Relaxed structures from a DFT study of vanadium (V, which isn't a vacancy) on Dy's site in Dy2O3 (Ia-3)

They can include metastable forms and reference structures, such as a clean host or a free molecule. Learned potentials proposed many of the starting structures, and made any amorphous part.

A periodic cell (Dy31O48V, charge -4, net moment 4 μB), relaxed in DD-RSH-CAM with forces of up to 0.14 eV/Å left:
80
Lattice="0 0 -10.5989 0 10.5989 0 10.5989 0 0" pbc="T T T"
Dy 10.571 5.313 -10.595
Dy 7.979 7.623 -10.573
Dy 5.291 0.011 -10.526
Dy 5.184 5.44 -10.492
Dy 2.721 8.309 -10.458
O 3.979 1.542 -9.819
O 6.774 3.974 -9.555
O 1.392 6.714 -9.627
O 9.116 9.255 -9.562
O 9.549 1.529 -9.252
O 1.038 3.823 -9.256
O 6.429 6.857 -9.196
O 1.367 9.7 -9.227
O 6.714 1.071 -9.094
O 3.892 4.211 -9.087
O 9.225 6.319 -9.113
O 4.221 9.279 -9.091
Dy 5.256 2.621 -8.316
Dy 0.129 8.066 -8.219
Dy 2.319 5.381 -8.032
Dy 8.291 10.592 -7.953
Dy 7.623 5.314 -7.946
V 2.666 10.049 -7.673
Dy 0.073 2.609 -7.623
Dy 5.166 7.922 -7.622
O 1.452 1.046 -6.84
O 9.236 4.197 -6.814
O 6.674 9.56 -6.827
O 6.385 3.823 -6.684
O 3.866 6.278 -6.704
O 0.897 6.605 -6.716
O 9.443 9.068 -6.689
O 4.407 1.635 -6.57
O 9.154 1.339 -6.367
O 1.525 3.891 -6.35
O 6.755 6.663 -6.339
O 3.946 9.19 -6.145
Dy 5.321 0.031 -5.353
Dy 2.69 2.266 -5.354
Dy 2.511 7.665 -5.44
Dy 0.161 10.453 -5.434
Dy 7.95 2.951 -5.334
Dy 0.003 5.229 -5.307
Dy 5.267 5.289 -5.299
Dy 7.914 8.277 -5.314
O 9.069 6.634 -4.257
O 6.829 1.386 -4.223
O 3.793 3.909 -4.236
O 1.523 9.189 -4.124
O 1.071 1.452 -3.954
O 9.503 3.765 -3.931
O 4.291 6.79 -3.929
O 6.377 9.126 -3.919
O 3.952 1.037 -3.761
O 6.662 4.232 -3.804
O 1.334 6.333 -3.839
O 9.25 9.514 -3.823
Dy 5.293 2.654 -2.957
Dy 0.003 7.939 -2.975
Dy 7.635 -0.001 -2.661
Dy 2.988 5.345 -2.692
Dy 8.244 5.296 -2.647
Dy 2.329 10.581 -2.619
Dy 0.004 2.633 -2.358
Dy 5.286 7.971 -2.331
O 1.343 4.271 -1.554
O 9.221 1.084 -1.525
O 6.648 6.375 -1.477
O 6.377 1.502 -1.376
O 4.247 3.889 -1.384
O 9.522 6.782 -1.389
O 1.031 9.089 -1.361
O 3.948 9.557 -1.439
O 1.482 1.399 -1.085
O 9.087 3.929 -1.076
O 3.764 6.727 -1.133
O 6.83 9.234 -1.055
Dy 0.01 0.008 -0.024
Dy 7.931 2.344 -0.001
Dy 2.662 3.008 -0.032

A periodic cell (Dy31O48V, charge -2, net moment 4 μB), relaxed in DD-RSH-CAM with forces of up to 0.11 eV/Å left:
80
Lattice="0 0 -10.5989 0 10.5989 0 10.5989 0 0" pbc="T T T"
Dy 5.286 5.328 -10.59
Dy 10.59 5.308 -10.596
Dy 7.955 7.617 -10.588
Dy 2.634 8.331 -10.577
Dy 5.251 0.002 -10.515
O 3.913 1.495 -9.711
O 6.797 3.953 -9.567
O 1.498 6.678 -9.566
O 9.099 9.24 -9.563
O 9.544 1.513 -9.243
O 1.037 3.805 -9.24
O 6.344 6.827 -9.219
O 1.33 9.622 -9.218
O 6.693 1.05 -9.086
O 3.915 4.295 -9.111
O 9.241 6.363 -9.1
O 4.159 9.109 -9.136
Dy 5.257 2.626 -8.308
Dy 0.074 8.012 -8.259
Dy 8.303 0 -7.954
Dy 2.287 5.293 -7.958
Dy 7.618 5.312 -7.949
V 2.691 10.094 -7.748
Dy 0.055 2.593 -7.617
Dy 5.272 7.99 -7.577
O 1.439 1.012 -6.826
O 9.243 4.218 -6.82
O 3.903 6.344 -6.811
O 6.697 9.564 -6.805
O 6.383 3.846 -6.693
O 0.971 6.678 -6.685
O 9.504 9.077 -6.681
O 4.42 1.66 -6.554
O 9.14 1.351 -6.351
O 1.511 3.891 -6.351
O 6.784 6.68 -6.34
O 3.924 9.22 -6.199
Dy 2.689 2.262 -5.353
Dy 2.59 7.65 -5.382
Dy 0.101 10.521 -5.383
Dy 5.317 0.047 -5.338
Dy 7.947 2.975 -5.326
Dy 5.275 5.293 -5.319
Dy 10.597 5.256 -5.303
Dy 7.942 8.293 -5.292
O 3.789 3.927 -4.25
O 9.093 6.652 -4.257
O 6.83 1.391 -4.219
O 1.509 9.204 -4.188
O 1.049 1.471 -3.949
O 9.52 3.786 -3.933
O 4.246 6.807 -3.946
O 6.367 9.117 -3.916
O 3.941 1.044 -3.776
O 6.66 4.258 -3.817
O 1.357 6.341 -3.827
O 9.243 9.541 -3.811
Dy 5.298 2.65 -2.981
Dy -0.001 7.944 -2.993
Dy 2.991 5.327 -2.673
Dy 8.271 5.296 -2.654
Dy 2.315 0.006 -2.648
Dy 7.609 0 -2.644
Dy 10.597 2.646 -2.34
Dy 5.286 7.972 -2.322
O 9.212 1.077 -1.516
O 1.354 4.276 -1.529
O 6.663 6.358 -1.505
O 3.924 9.558 -1.467
O 6.336 1.485 -1.36
O 4.257 3.848 -1.39
O 9.54 6.794 -1.378
O 1.028 9.109 -1.388
O 1.482 1.397 -1.078
O 9.095 3.934 -1.054
O 3.795 6.697 -1.051
O 6.792 9.223 -1.037
Dy 10.595 0.023 -0.019
Dy 7.928 2.317 -0.005
Dy 2.662 2.996 -0.012

A periodic cell (Dy31O48V, charge -2, net moment 2 μB), relaxed in HSE06 with forces of up to 0.17 eV/Å left:
80
Lattice="0 0 -10.5989 0 10.5989 0 10.5989 0 0" pbc="T T T"
Dy 0.032 0.033 -10.583
Dy 5.288 5.317 -10.591
Dy 10.595 5.33 -10.582
Dy 7.97 7.627 -10.565
Dy 2.665 8.352 -10.552
Dy 5.262 0.015 -10.539
O 3.841 1.446 -9.689
O 6.784 3.935 -9.563
O 1.518 6.701 -9.552
O 9.143 9.25 -9.555
O 9.541 1.519 -9.238
O 1.029 3.812 -9.242
O 6.338 6.816 -9.225
O 6.68 1.051 -9.094
O 3.917 4.273 -9.107
O 9.236 6.353 -9.079
O 4.224 9.152 -9.146
O 1.433 9.672 -9.143
Dy 5.229 2.591 -8.307
Dy 0.131 8.062 -8.225
Dy 2.282 5.286 -7.952
Dy 7.604 5.301 -7.95
Dy 8.293 -0.001 -7.948
V 2.864 10.345 -7.752
Dy 0.025 2.617 -7.614
Dy 5.27 7.985 -7.588
O 1.423 1.065 -6.87
O 9.213 4.227 -6.803
O 3.897 6.343 -6.821
O 6.681 9.562 -6.801
O 4.232 1.407 -6.72
O 6.316 3.781 -6.676
O 0.965 6.663 -6.693
O 9.466 9.071 -6.689
O 9.136 1.344 -6.355
O 1.5 3.9 -6.337
O 6.784 6.661 -6.339
O 3.893 9.197 -6.243
Dy 2.663 2.256 -5.357
Dy 2.55 7.674 -5.413
Dy 0.148 10.473 -5.433
Dy 5.3 0.006 -5.331
Dy 7.944 2.963 -5.323
Dy 5.265 5.31 -5.314
Dy 10.587 5.261 -5.293
Dy 7.942 8.284 -5.292
O 3.788 3.921 -4.273
O 6.808 1.378 -4.245
O 9.089 6.652 -4.244
O 1.528 9.204 -4.141
O 1.063 1.472 -3.965
O 9.517 3.776 -3.928
O 4.252 6.815 -3.943
O 6.357 9.109 -3.918
O 3.942 1.046 -3.802
O 6.658 4.262 -3.812
O 1.347 6.344 -3.824
O 9.251 9.536 -3.821
Dy 5.296 2.652 -2.993
Dy 0.002 7.955 -2.973
Dy 2.988 5.336 -2.681
Dy 7.627 10.596 -2.655
Dy 2.319 0.012 -2.639
Dy 8.275 5.295 -2.645
Dy 0.005 2.642 -2.341
Dy 5.292 7.964 -2.313
O 9.232 1.061 -1.506
O 1.352 4.287 -1.532
O 6.669 6.353 -1.492
O 3.937 9.565 -1.477
O 6.347 1.501 -1.375
O 4.256 3.84 -1.395
O 9.54 6.803 -1.363
O 1.035 9.11 -1.343
O 1.487 1.405 -1.077
O 9.104 3.936 -1.043
O 3.795 6.695 -1.041
O 6.812 9.232 -1.037
Dy 7.939 2.316 -0.005
Dy 2.652 3.006 -0.014

A periodic cell (Dy31O48V, charge -2, net moment 2 μB), relaxed in DD-RSH-CAM with forces of up to 0.19 eV/Å left:
80
Lattice="0 0 -10.5989 0 10.5989 0 10.5989 0 0" pbc="T T T"
Dy 0.032 0.027 -10.579
Dy 5.286 5.319 -10.59
Dy 10.595 5.325 -10.584
Dy 7.967 7.627 -10.572
Dy 5.266 0.014 -10.547
Dy 2.665 8.345 -10.55
O 3.857 1.459 -9.705
O 6.783 3.933 -9.564
O 1.513 6.695 -9.552
O 9.139 9.246 -9.552
O 9.543 1.511 -9.235
O 1.031 3.813 -9.239
O 6.341 6.815 -9.225
O 6.684 1.05 -9.1
O 3.917 4.273 -9.108
O 9.238 6.36 -9.08
O 4.22 9.167 -9.147
O 1.425 9.643 -9.141
Dy 5.236 2.592 -8.31
Dy 0.12 8.051 -8.224
Dy 2.285 5.287 -7.952
Dy 7.602 5.299 -7.95
Dy 8.289 10.597 -7.946
V 2.883 10.374 -7.786
Dy 0.022 2.619 -7.611
Dy 5.267 7.985 -7.59
O 1.415 1.08 -6.851
O 9.212 4.229 -6.797
O 3.899 6.346 -6.815
O 6.676 9.558 -6.797
O 4.239 1.42 -6.717
O 6.325 3.793 -6.681
O 0.973 6.659 -6.692
O 9.455 9.072 -6.691
O 9.135 1.345 -6.356
O 1.496 3.902 -6.339
O 6.78 6.665 -6.342
O 3.889 9.193 -6.25
Dy 2.661 2.259 -5.356
Dy 2.552 7.671 -5.405
Dy 0.14 10.477 -5.426
Dy 5.293 0.004 -5.332
Dy 7.943 2.962 -5.323
Dy 5.269 5.308 -5.314
Dy 10.588 5.261 -5.291
Dy 7.939 8.284 -5.29
O 3.792 3.923 -4.272
O 6.801 1.378 -4.245
O 9.092 6.652 -4.242
O 1.528 9.205 -4.135
O 1.063 1.468 -3.957
O 9.514 3.777 -3.925
O 4.246 6.813 -3.942
O 6.357 9.114 -3.916
O 3.938 1.046 -3.801
O 6.661 4.259 -3.815
O 1.35 6.349 -3.825
O 9.251 9.534 -3.823
Dy 5.293 2.651 -2.995
Dy 0.001 7.955 -2.973
Dy 2.988 5.33 -2.679
Dy 7.628 10.597 -2.657
Dy 2.317 0.013 -2.636
Dy 8.278 5.296 -2.646
Dy 0.005 2.639 -2.34
Dy 5.296 7.962 -2.313
O 9.232 1.059 -1.501
O 1.353 4.284 -1.529
O 6.671 6.352 -1.489
O 3.937 9.558 -1.477
O 6.355 1.5 -1.38
O 4.256 3.845 -1.397
O 9.54 6.798 -1.363
O 1.039 9.109 -1.343
O 1.483 1.405 -1.068
O 9.105 3.932 -1.045
O 3.798 6.694 -1.045
O 6.81 9.232 -1.044
Dy 7.943 2.311 -0.002
Dy 2.651 3.01 -0.017
